First-principles data

compound, space group, case, method, remark, volume [Å³/atom], experiment
rhombohedral AlSb, "R-3m, No. 166", -, PBEsol, -, 22.3, AlSb (F-43m): volume = 28.86 Å³/atom (diffraction)
LiCa2AgCl6, R3, -, optPBE-vdW, -, 25.1, -
La8P4Se2S, C2/m, -, r2SCAN, -, 29.3, -
orthorhombic Ga2B2NAs3, "Amm2, No. 38", -, vdW-DF3-opt1, -, 15.3, -
tetragonal La2NiSnO6, "P4/mmm, No. 123", under 4.5 GPa pressure, PBEsol, doubtful, 12.1, -
tetragonal PuSb, "P4/mmm, No. 123", -, HSE06, doubtful: it relaxed to a cell whose proportions differ from the given one's by over 8%, 27.7, PuSb (Fm-3m): volume = 30.15 Å³/atom (diffraction)
orthorhombic Hf4InGa, "Cmmm, No. 65", -, PET-MAD-S 1.6 (machine-learned potential), -, 20.8, -
rhombohedral Ti3Co4Cu, "R-3m, No. 166", -, PBEsol, -, 12.0, -
orthorhombic Sc2Ir2Zn, "Immm, No. 71", -, r2SCAN, -, 17.6, -
tetragonal Fe6PtPdNi2, "P4mm, No. 99", -, MACE-MPA-0 (machine-learned potential), -, 12.7, -
rhombohedral LaYScAlO6, "R3, No. 146", -0.5% [11-20] uniaxial strain, PET-MAD-S 1.6+D3(BJ) (machine-learned potential), -, 12.3, -
cubic ZrSi5N8, "F-43m, No. 216", -, PBEsol, -, 9.2, -
alpha-Ti3Au, "Pm-3m, No. 221", -, vdW-DF-cx, -, 16.3, volume = 17.83 Å³/atom (diffraction)
trigonal CV2, "P-3m1, No. 164", -2.4% [0001] uniaxial strain, HSE06, -, 10.3, unstrained CV2 (Pbcn): volume = 10.99 Å³/atom (diffraction)
orthorhombic Mo2WCo5Ni4, "Pmm2, No. 25", -, r2SCAN, -, 11.4, -
monoclinic Ga4NP2As, "Cm, No. 8", -3% [001] uniaxial strain, r2SCAN, -, 18.0, -
stannite Cu2HgSnS4, -, under 6 GPa pressure, PBEsol, -, 19.5, -
triclinic W2MoSe3STe2, "P1, No. 1", ordered P1 structure with 46% unlike-atom pairs, r²SCAN+D3(BJ), -, 21.7, -
Lu2O3, Cmcm, -2% biaxial strain in the (010) plane, PBEsol, -, 12.1, unstrained Lu2O3 (I213): volume = 14.02 Å³/atom (diffraction)
orthorhombic NbAs, "Cmcm, No. 63", -, PBEsol, -, 16.8, NbAs (I41md): volume = 17.39 Å³/atom (diffraction)
orthorhombic CaAg2GeO4, "I222, No. 23", -, r2SCAN, -, 14.1, -
KFeSe2, C2/c, -0.75% biaxial strain in the (001) plane, PBEsol, -, 25.3, -
triclinic Cu2HgSnSe2Te2, "P1, No. 1", -, PET-OMAD-S (machine-learned potential), -, 26.7, -
orthorhombic NbW5Mo6, "Immm, No. 71", -, PET-OMat-S (machine-learned potential), -, 16.1, -